r2SCAN meta-GGA predicts that Rb3ZrF7 (P4/mbm) has a mean atomic volume of 18.9 Å3/atom.

r²SCAN+rVV10 gives Sr2CrNbO6 (Fm-3m) a mean atomic volume of 12.1 Å3/atom.

DFT (PBE) predicts that rock-salt ZrN (Fm-3m) has a mean atomic volume of 12.1 Å3/atom. When ZrN (Fm-3m) is measured, the volume is 11.99 Å³/atom (diffraction).

r²SCAN+rVV10 gives BaCdPb (P63/mmc) a mean atomic volume of 34.7 Å3/atom.

r2SCAN meta-GGA gives Sc7ZrTi (Ama2) a mean atomic volume of 23.8 Å3/atom.

r2SCAN meta-GGA predicts that Cs2KNiO3 (P21/m) has a mean atomic volume of 24.2 Å3/atom.

r2SCAN meta-GGA gives SrPtSi3 (Cmmm) a mean atomic volume of 19.7 Å3/atom.

DFT (PBE) gives Zr2Ta3Cl2 (P-4m2) a mean atomic volume of 23.5 Å3/atom.

r2SCAN meta-GGA gives Kurrol's salt (sodium metaphosphate) (P21/c) a mean atomic volume of 12.9 Å3/atom. Experimentally, NaPO3 (P21/c) has a volume of 13.12 Å³/atom (diffraction).

r²SCANh gives La2PdPtBi2 (I-42d) a mean atomic volume of 27.6 Å3/atom.

r2SCAN meta-GGA predicts that Nb5VN10 (Cm) has a mean atomic volume of 12.5 Å3/atom.

r2SCAN meta-GGA gives CaZn7Fe2O10 (Cm) a mean atomic volume of 12.4 Å3/atom.

r2SCAN meta-GGA gives AgCuF3 (I4/mcm) a mean atomic volume of 12.1 Å3/atom.

r²SCAN+U gives Rb3NiF6 (I4/m) a mean atomic volume of 17.6 Å3/atom.

r²SCAN+rVV10 gives LiBa2AuSb2 (P-6m2) a mean atomic volume of 31.0 Å3/atom.

r2SCAN meta-GGA predicts that cesium periodate (CsIO4) (I41/amd) has a mean atomic volume of 22.1 Å3/atom. In experiments on CsIO4 (Pnma), the volume is 21.20 Å³/atom (diffraction).